CrV₃O₆ (space group #5) by PBE+U -> net spin moment 0.0 μB/atom
L21 Ni₂MnSb by DFT-LDA -> net spin moment 1.0 μB/atom; vs lab value: saturation moment per atom 0.88 μB (L21, spontaneous magnetisation at 4.2 or 5 K)
Ni₄MnCo₂Ru (space group #115) by DFT (PBEsol) -> net spin moment 1.0 μB/atom
ScFeGe (space group P-62m), -1.6% uniaxial strain along [0001] by DFT (PBE) -> net spin moment 0.6 μB/atom
Pt₃FePd₄ (space group #139) by DFT (PBE) -> net spin moment 0.6 μB/atom
MnTa₄S₈ (space group #194), +1.2% biaxial strain in the (0001) plane by DFT (PBE) -> net spin moment 0.3 μB/atom
AlTiPr₂O₆ (space group #148) by DFT (PBE) -> net spin moment 0.5 μB/atom
MnFeAs (space group P-62m) by r2SCAN meta-GGA -> net spin moment 1.6 μB/atom
Mn₂Ca₃O₇ (space group #63) by r2SCAN meta-GGA -> net spin moment 0.5 μB/atom
NiPtCoMn (space group #47), -1.5% biaxial strain in the (001) plane by DFT (PBE) -> net spin moment 1.1 μB/atom
FeNi₃ (space group #166) by r2SCAN meta-GGA -> net spin moment 1.2 μB/atom; vs lab value: Fe0.25Ni0.75 (Pm-3m): saturation moment per atom 1.22 μB (single crystal, 300 K, atomically ordered, volume magnetization)
Co3PbC (space group Pm-3m) by DFT (PBE) -> net spin moment 0.4 μB/atom
Ni₉Fe₂Mn (space group #123), +0.75% biaxial strain in the (001) plane by RPBE -> net spin moment 1.2 μB/atom
CrLaGe₃ (space group #194), -3% biaxial strain in the (0001) plane by revPBE -> net spin moment 0.3 μB/atom; vs lab value: unstrained CrLaGe3 (hexagonal, P63/mmc): saturation moment per atom 0.25 μB
β-FeB (space group #62), +1.6% biaxial strain in the (001) plane by DFT (PBEsol) -> net spin moment 0.6 μB/atom; vs lab value: unstrained FeB (Pnma): saturation moment per atom 0.56 μB (extrapolated to 0 K)
L11 CuNi by DFT (PBEsol) -> net spin moment 0.1 μB/atom